Calculated properties

Crystal & Space group & Case & Method & Remark & Average volume per atom [A^3/atom] & experiment \\
\hline
CoLuF$_{5}$ & #15 & - & PET-OMat-S (machine-learned potential) & - & 14.4 & - \\
beta-plutonium(III) oxide & - & uniaxial [11$\bar{2}$0] strain of +3.6% & MACE-MPA-0 (machine-learned potential) & - & 14.9 & unstrained Pu2O3 (P-3m1): volume 15.21 Å³/atom (diffraction) \\
NbCsN$_{2}$ & #227 & - & r²SCAN & - & 22.0 & - \\
MoTiSeTe$_{3}$ & #187 & - & r²SCAN+rVV10 & - & 25.3 & - \\
orthorhombic lead monoxide & - & - & rev-vdW-DF2 & - & 19.7 & volume 19.22 Å³/atom (diffraction) \\
Mo5Pd & Cmmm & - & PBEsol & - & 15.2 & - \\
HfTi2PdNi3As4 & Pm & - & MACE-MPA-0 (machine-learned potential) & - & 15.9 & - \\
C4H6N6O3 & C2/c & at 2 GPa & HSE06+D3 & - & 8.6 & C4H6N6O3 (C2/c) at ambient pressure: volume 9.76 Å³/atom (100 K, diffraction) \\
Ti$_{3}$La$_{4}$O$_{12}$ & #148 & biaxially strained by -0.8% in the (0001) plane & PET-OMat-S (machine-learned potential) & - & 12.5 & unstrained Ti3La4O12 (R-3): volume 12.33 Å³/atom (diffraction) \\
Sn3ZnS4 & Pm-3m & - & PET-OMat-S (machine-learned potential) & - & 23.2 & - \\
NiCoSi$_{4}$ & #59 & biaxially strained by +1.5% in the (100) plane & WC & - & 13.0 & - \\
Co$_{3}$Fe$_{4}$Mn & #25 & - & HSE06 & doubtful: it relaxed to a cell whose proportions differ from the given one's by over 8% & 12.3 & - \\
cadmium tin diarsenide & #38 & - & PBEsol & - & 28.3 & - \\
LiNbO3-type ZnTiO3 & R3c & +1.2% uniaxial strain along [0001] & rigid-ion Morse (force field) & - & 10.2 & - \\
Fe$_{5}$Ge & #164 & - & PET-OMat-S (machine-learned potential) & - & 11.7 & - \\
ordered Si$_{4}$Sn$_{0.5}$Ge$_{2.5}$C & #42 & - & r²SCAN & - & 18.7 & - \\
HfAu2 & I4/mmm & at 3 GPa & SevenNet-l3i5 (machine-learned potential) & - & 18.5 & - \\
Ni$_{4}$Pt$_{4}$Fe & #139 & - & PBEsol & - & 12.7 & - \\
ordered Hg$_{0.4}$Cd$_{0.6}$S$_{0.2}$Se$_{0.8}$ & #160 & - & Stillinger-Weber (force field) & - & 27.2 & - \\
NbMo6 & R-3m & -1.2% biaxial strain in the (0001) plane & r²SCAN & - & 15.8 & - \\
ZnTi$_{2}$N MAX phase & - & biaxially strained by +2% in the (0001) plane & PBEsol & - & 13.2 & - \\
AlTiHf & #194 & - & r²SCAN & - & 18.2 & - \\
C$_{2}$N$_{4}$O$_{4}$Te$_{3}$ & #15 & pressurized to 6 GPa & HSE06+D3 & - & 14.2 & - \\
Zr2Hf2PtSe10 & P3m1 & - & rev-vdW-DF2 & - & 24.3 & - \\
B$_{5}$Al$_{3}$N$_{4}$As$_{4}$ & #160 & - & r²SCAN & - & 12.0 & - \\
Sn$_{2}$CuSb$_{3}$ & #9 & pressurized to 1 GPa & r²SCAN & - & 31.1 & - \\
bromine azide & #36 & pressurized to 4 GPa & rev-vdW-DF2 & - & 14.7 & - \\
NdPd2Pb2 & I4/mmm & - & r²SCAN & not the ground state & 25.0 & - \\
Ti$_{2}$Sc$_{2}$O$_{7}$ & #227 & pressurized to 8 GPa & r²SCAN & - & 10.4 & - \\
MgLa2Cu3Al4 & P-4m2 & - & PET-OMat-S (machine-learned potential) & - & 20.0 & - \\
pyrite-type lead(IV) oxide & - & biaxially strained by +0.5% in the (001) plane & mBEEF & - & 13.1 & unstrained PbO2 (P42/mnm): volume 13.88 Å³/atom (diffraction) \\
platinum dibromide & #205 & - & BEEF-vdW & - & 23.8 & - \\